DFT results

Be1 Ga2 Se4 (I-4), (100)-oriented surface by HSE06, with the vacuum from r²SCAN => IP (HSE06) 6.90 eV, EA (HSE06) 4.08 eV
Cu2 Mg1 (Fd-3m) by r²SCAN => mean atomic volume 14.0 Å3/atom; vs experimental value: volume 14.42 Å³/atom (diffraction)
orthorhombic Ca3AsN by HSE => theoretical energy band gap 1.68 eV
AgHgSeBr (Pmma), (010) surface by r²SCAN+rVV10 => depth of the conduction band minimum below the vacuum level in semilocal DFT 4.59 eV, ionization energy (IE) calculated with a semilocal XC functional 5.79 eV
BiMg2VO6 (Cmcm) by HSE => theoretical energy band gap 4.69 eV
Cr3Si-type Nb3Rh by r²SCAN+rVV10 => density 9.36 g/cm³, formation energy with respect to competing phases -26 meV/atom, cohesion energy 6.85 eV atom⁻¹, DOS at the Fermi level 0.56 per eV per atom
Si: silicon with 2 O added, structure 494a51 by our DFT code (PBEsol) => net change in energy since the start -0.69 eV
Cs1 Pd1 Te1 (C2/m) by r²SCAN+rVV10 => density 5.80 g/cm³, cohesion energy 3.26 eV atom⁻¹
Cu1 F6 Nb1 (C2/m) by r²SCAN => mean atomic volume 14.8 Å3/atom
Ga6 K1 Y2 (P6/mmm), (0001)-oriented surface, another termination by GGA-PBE => surface energy per unit area 0.41 J/m²
Mg3 O5 Ti2 (P-3m1), (10-12)-oriented surface by r²SCAN => WF 2.50 eV
H2N–Si–Si(O)–F surface dimer under +0.5% strain by GGA-PBE => strain and steric energy penalty 0.85 eV per dimer
Mg2Rh2Al (I4/mmm), (001) surface by r²SCAN (remark: on (001), nearest to Mg and Rh) => dissociative chemisorption energy of H2 with fragments on neighbouring sites at the r²SCAN level -0.05 eV
Ag2 La1 (Imma) by GGA-PBE => mean atomic volume 24.9 Å3/atom
La1 N2 Sr2 (R-3m) by r²SCAN+rVV10 => density 4.59 g/cm³, cohesion energy 4.60 eV atom⁻¹, DOS at the Fermi level 0.168 per eV per atom
Ba2 Br5 K1 (P21/c) by r²SCAN => density 4.09 g/cm³, formation energy with respect to competing phases 7 meV/atom, cohesion energy 3.85 eV atom⁻¹
C1 Li1 N1 O1 (R3m) by r²SCAN => magnetic moment 0.00 Bohr magnetons per atom
SiC: 4H-SiC with 2 C, 1 F and 1 N added, in charge state +1, structure a51269 by our DFT code (PBEsol) => net change in energy since the start -5.75 eV
Al1 O6 Pb2 Sb1 (Fm-3m) by r²SCAN+rVV10 => mean atomic volume 11.9 Å3/atom
As2 Mo1 Nb1 S4 (R3m) by r²SCAN (remark: the magnetic order is undecided) => site magnetic moment (max.) 0.39 μB, magnetization 0.00 T, Fermi-level spin polarization magnitude 0.0 %
Al2 Ir2 La1 (P4/nmm) by r²SCAN => density 10.15 g/cm³, formation energy with respect to competing phases -18 meV/atom, cohesion energy 6.04 eV atom⁻¹, DOS at the Fermi level 0.41 per eV per atom
F6 La1 Pb1 Tl1 (Cmcm) by r²SCAN => ΔHf -3.24 eV atom⁻¹
−1.5%-strained Al36Ga12N48 containing Ge as an impurity by HSE (32% exact exchange) => energy above the strain-free binary end members 35 meV per cation
KAuO2 (Pmmm), (010) surface by band alignment in G0W0 (on r²SCAN's bands) => G0W0 ionization potential 4.15 eV, electron affinity χ of the lowest-energy surface from G_0W_0 0.80 eV
Au overlayer on Pt(111) by RPBE => centre of gravity of the d band -3.37 eV, minimum exchange energy with the second layer 0.32 eV, ΔE(OH) − ΔE_scaling(OH) 0.06 eV
Br1 K1 (P42/mmc) by r²SCAN => density 2.05 g/cm³, formation energy with respect to competing phases 189 meV/atom, cohesion energy 2.89 eV atom⁻¹; vs experimental value: Br1 K1 (Fm-3m): density 2.756 g/cm³ (single crystal); Br1 K1 (NaCl structure, Fm-3m): cohesive energy 3.12 eV per atom
Cl5 Ga1 Pd1 (Pnna) by the study of doping limits (r²SCAN, against HSE06's band edges) => n-type doping limit below the conduction band minimum 0.11 eV
NaCl-type ZnS by GGA-PBE => density 4.87 g/cm³, formation energy with respect to competing phases 320 meV/atom, cohesion energy 2.59 eV atom⁻¹, DOS at the Fermi level 0.13 per eV per atom; vs experimental value: ZnS (wurtzite, P63mc): density 4.09 g/cm³ (natural mineral); ZnS (β, F-43m): cohesive energy 3.17 eV per atom (298 K)
SnO, doped with 10^19.6 cm⁻³ Na, grown at 700 °C with anion share 1 by our DFT code (r²SCAN) => log₁₀ of the hole density in cm⁻³ 19.62, log10 of the compensating charge density in cm⁻³ 14.07, supersaturation of the dopant -0.176 eV
Cl12 Pb1 Zn4 (P312) by HSE => theoretical energy band gap 2.70 eV
NV⁻ in diamond with back Ge at (+2, +2, −2)% strain, 0.57% ¹³C by VASP (PBE) and PyCCE => mean number of nuclear memory spins per centre 0.163, Ramsey dephasing time 4.08 µs, Hahn-echo coherence time T2 1.73 ms
Zn-doped InP (5×10¹³ cm⁻³) under +0.6% strain by VASP (r²SCAN) (remark: the next with an even envelope) => energy separation to the next level 27.8 meV